SrIrGe2 (space group R-3m, rhombohedral), under biaxial strain of +2.25% in the (0001) plane, other dimensions fixed by HSE -> density of states N(E) averaged over approximately EF ± 0.2 eV 0.578 states/eV per atom, Fermi velocity averaged over the Fermi surface 4.385 10⁵ m/s, energy relative to the unstrained structure 17.62 meV/atom, average in-plane stress (σxx + σyy)/2 (tensile > 0) 5.434 GPa
Hg2Zn2Se3Te (space group C2) by r²SCAN -> bulk modulus B 53 GPa
PbGe2Si5 (space group Cm, monoclinic), same cell size and shape as Sn2PbSi5 by GGA-PBEsol -> min. optical phonon freq. at Γ (imag. as negative) 53.69 cm⁻¹
SrCaAg2 (space group Amm2, orthorhombic) by r²SCAN -> calculated energy band gap 0.00 eV
wurtzite-derived Zn2PN3 by r²SCAN -> calculated energy band gap 3.12 eV [measured: optical gap = 3.7 eV (at an unstated temperature, by diffuse reflectance spectroscopy, on a powder)]
LaBr2I (space group R-3m, rhombohedral) by PET-OMAD-S+D3(BJ) (machine-learned potential) -> cell volume per atom 31.5 Å^3/atom
Ca2CdAl7 (space group P4mm, tetragonal) by HSE -> density of states N(E) averaged over approximately EF ± 0.2 eV 0.169 states/eV per atom
Hf2WAu (space group Cmmm, orthorhombic) by GGA-PBEsol -> calculated energy band gap 0.00 eV
CsMgCuSe2 (space group Cmme, orthorhombic) by MS-B86bl -> cell volume per atom 30.9 Å^3/atom
GeBi2Te4 (space group R-3m) by LDA -> cell volume per atom 31.2 Å^3/atom [measured: volume = 29.61 Å³/atom (diffraction)]
CsK3Au2Bi2 (space group Pm, monoclinic) by LDA -> calculated lowest direct band-gap energy E_dir 0.669 eV
Ba3SrC8 (space group C2) by LDA (remark: doubtful) -> directional harmonic mean hole mass ⟨1/mh*⟩⁻¹ 3.070 m_e
Cd3HgS2Te2 (space group P3m1), -1% uniaxial strain along [0001] by MACE-MPA-0 (machine-learned potential) -> cell volume per atom 31.5 Å^3/atom
SrMg2Pb2 (space group I4/mmm, tetragonal) by HISS -> cell volume per atom 30.7 Å^3/atom
Zr2GaSi2 (space group C2/c, monoclinic) by revTPSS -> density of states N(E) averaged over approximately EF ± 0.2 eV 0.480 states/eV per atom
MnNi2Al3 (space group P4/mmm, tetragonal) by PET-OMat-S (machine-learned potential) -> min. optical phonon freq. at Γ (imag. as negative) 140.9 cm⁻¹
Nb2H (space group C222, orthorhombic) by HSE -> cell volume per atom 12.9 Å^3/atom
Pd2Cu2Zn (space group I4/mmm, tetragonal) by r2SCAN-L -> formation enthalpy -0.29 eV atom⁻¹
InGaN2 (space group R3m, rhombohedral) by B1WC -> calculated energy band gap 1.11 eV [measured: In0.5Ga0.5N (alloy, wurtzite, P63mc): band gap = 1.75 eV (film, 295 K, optical absorption)]
GaScO3 (space group R3c) by r2SCAN+D3(BJ) -> cell volume per atom 10.5 Å^3/atom
Zn2SCl2 (space group P-3m1, trigonal) by SevenNet-0+D3(BJ) (machine-learned potential) -> cell volume per atom 19.2 Å^3/atom
Pd4ZnCuAl2 (space group Cmmm) by HSEsol (remark: without LO-TO splitting) -> maximum zone-center phonon frequency (no LO-TO splitting) 300 cm⁻¹
MgHg6Se5Te2 (space group R3m), -2.4% biaxial strain in the (0001) plane, other dimensions held by r²SCAN -> calculated energy band gap 0.00 eV
KB3S5 (space group P1, triclinic) by HISS+SOC -> calculated energy band gap 4.09 eV